{"compound": "MoN", "space_group": "P6₃/mmc, No. 194", "system": "neutral vacant nitrogen site, in the nitrogen-rich limit, using a cell of 32 atoms", "method": "PBEsol", "E_f [eV]": 1.7}
{"compound": "KCsTeCl₆", "space_group": "F4̄3m, No. 216", "system": "neutral vacant cesium site, 36-atom supercell, referenced to the pure elements", "method": "PBE", "E_f [eV]": 4.7}
{"compound": "Sc₄ZnMgSe₈", "space_group": "F4̄3m, No. 216", "method": "PBEsol", "volume [Å^3/atom]": 24}
{"compound": "CoNiSi4", "space_group": "R-3m", "system": "(11-20) surface, 5.6 Å film", "method": "PBE", "remark": "doubtful: it includes the strain energy of another functional's geometry", "E_surf [J/m²]": 1.6}
{"compound": "NbCrO₄", "space_group": "I4̄m2, No. 119", "system": "nitrogen substituting for oxygen (next to 1 Cr and 2 Nb), doped with 25% nitrogen", "method": "PBEsol", "mean density of states in a window of roughly ±0.4 eV centred on EF [states/eV per atom]": 0.434, "spin polarization ratio near the Fermi energy [%]": 98.30, "M_tot per cell [μ_B]": 2, "highest spin magnetic moment among all atomic sites [μ_B]": 1.959}
{"compound": "In₂O₃", "space_group": "C2/c, No. 15", "system": "(001)-oriented surface, d_slab = 5.3 Å", "method": "HSE06@PBE", "conduction band minimum below the vacuum level [eV]": 5.0, "expt.": "In2O3 (Ia-3): electron affinity 4.45 eV"}
{"compound": "delafossite RhCuO₂", "method": "PW91", "volume [Å^3/atom]": 12, "expt.": "volume 11.71 Å³/atom (diffraction)"}
{"compound": "NiFe", "space_group": "P6̄m2, No. 187", "system": "(112̄0)-oriented surface, d_slab = 5.0 Å", "method": "PBE", "vacuum work function [eV]": 4.3}
{"compound": "L12 PtPd₃", "method": "EAM (force field)", "Debye characteristic temperature from elastic data [K]": 279.3}
{"compound": "Ga3SeS2", "space_group": "C2/m", "system": "sheet, 1 layer", "method": "PBE+D3(BJ)", "cleavage energy [J/m²]": 0.3}
{"compound": "Tl2O", "system": "N substituting for O in a sheet, 11.1% N", "method": "PBEsol", "M_tot per cell [μ_B]": 1, "highest spin magnetic moment among all atomic sites [μ_B]": 0.526}
{"compound": "ordered In₀.₈Al₀.₂As", "space_group": "Cm, No. 8", "system": "neutral vacant arsenic site (site 3 of 5), 30-atom supercell", "method": "PBE", "mean outward NN displacement Δr around the defect [Å]": -0.315, "maximum displacement of a host atom from its unrelaxed position [Å]": 0.450}
{"compound": "RuTiGe", "space_group": "P4/nmm, No. 129", "system": "(001)-oriented surface, d_slab = 18.2 Å", "method": "PBE", "vacuum work function [eV]": 3.9}
{"compound": "ordered CdS₀.₂₅Se₀.₇₅", "space_group": "Cm, No. 8", "system": "(010)-oriented surface, d_slab = 6.5 Å", "method": "PBE", "conduction band minimum below the vacuum level [eV]": 4.1}
{"compound": "3C-SiC", "space_group": "F4̄3m, No. 216", "system": "aluminum substituting for silicon, 1/27 substitution", "method": "PET-OMat-S (machine-learned potential)", "substitution energy E_sub [eV]": 1.4}
{"compound": "FeLaSi", "system": "(100) thin film, ~8 Å thick, indexed on the ordered crystal's axes", "method": "PBEsol", "mean density of states in a window of roughly ±0.2 eV centred on EF [states/eV per atom]": 1.207}
{"compound": "In₂PtLi", "space_group": "Fm3̄m, No. 225", "system": "neutral vacant lithium site, 32-atom supercell, referenced to the pure elements", "method": "PET-MAD-S 1.6 (machine-learned potential)", "E_f [eV]": 0.3}
{"compound": "PtCo", "system": "(001) thin film, film thickness ca. 9 Å, Miller–Bravais indices {10-10} in the hexagonal parent, Si substitution at the outermost Pt positions", "method": "PBE", "mean density of states in a window of roughly ±0.2 eV centred on EF [states/eV per atom]": 1.092, "spin polarization ratio near the Fermi energy [%]": -40.24, "highest spin magnetic moment among all atomic sites [μ_B]": 1.186}
{"compound": "Zn₈Cd₂Te₃S₃Se₄", "space_group": "Pm, No. 6", "method": "PET-OMat-S (machine-learned potential)", "volume [Å^3/atom]": 25}
{"compound": "Ga₃InMg₂O₈", "space_group": "R3̄m, No. 166", "system": "neutral vacant oxygen site (next to 2 Ga, 1 In and 1 Mg), 28-atom supercell, referenced to the pure elements", "method": "SevenNet-0 (machine-learned potential)", "E_f [eV]": 5.1}
{"compound": "Li₃Cl₂I", "space_group": "I4/mmm, No. 139", "system": "(110)-oriented surface, d_slab = 11.0 Å", "method": "PBEsol", "calculated bandgap energy [eV]": 4.8}
{"compound": "ZnMgSSe", "space_group": "P3m1, No. 156", "system": "(112̄0)-oriented surface, d_slab = 10.1 Å", "method": "HSE06@PBE", "calculated lowest direct bandgap [eV]": 3.396}
{"compound": "Cu₂AgCo₂", "space_group": "C2/m, No. 12", "method": "PBE", "mean density of states in a window of roughly ±0.2 eV centred on EF [states/eV per atom]": 0.937, "spin polarization ratio near the Fermi energy [%]": -66.66, "highest spin magnetic moment among all atomic sites [μ_B]": 1.668}
{"compound": "Nb₃Ti₂HfCN₅", "space_group": "Cm, No. 8", "method": "PBEsol", "volume [Å^3/atom]": 10}
{"compound": "SnTiS₄", "space_group": "P2/m, No. 10", "method": "PBE+D3(BJ)", "formation energy from the elements [eV/atom]": -0.9}
{"compound": "SrSO3", "space_group": "P21/m", "system": "neutral O vacancy (site 1 of 2), 30-atom cell", "method": "r2SCAN", "calculated largest Eg near the Fermi energy [eV]": 3.283, "calculated energy of the lowest unoccupied state relative to the highest occupied state [eV]": 3.283}
{"compound": "ZnTe", "space_group": "F-43m", "method": "r2SCAN", "calculated bandgap energy [eV]": 1.9, "expt.": "band gap 2.26 eV (cubic, 300 K)"}
{"compound": "wurtzite AlN", "space_group": "P6₃mc, No. 186", "system": "neutral interstitial aluminum, 36-atom supercell", "method": "PBEsol", "remark": "doubtful: the moment doesn't fit the electron count, so bands are partly filled on this k-mesh", "calculated largest Eg near the Fermi energy [eV]": 1.772, "calculated energy of the lowest unoccupied state relative to the highest occupied state [eV]": 0.000, "expt.": "undoped AlN (adamantine, P63mc): band gap 6.2 eV (300 K)"}
{"compound": "CrTiO₄", "space_group": "Pmn2₁, No. 31", "method": "HSE06", "net magnetization [μB/atom]": 0.3}
{"compound": "LiCd5O3F5", "space_group": "R3m", "system": "Ga substituting for Cd (next to 1 F and 3 O), 1 in 10", "method": "PBEsol", "substitution energy E_sub [eV]": -1.6}
{"compound": "Ca2NCl", "space_group": "R-3m", "system": "(11-20) surface, 9.0 Å film", "method": "HSE06@PBE", "conduction band minimum below the vacuum level [eV]": 1.6}
{"compound": "NiRuMo", "space_group": "C2/m, No. 12", "method": "WC", "remark": "doubtful: it includes the strain energy of another functional's geometry", "formation energy from the elements [eV/atom]": 0.1}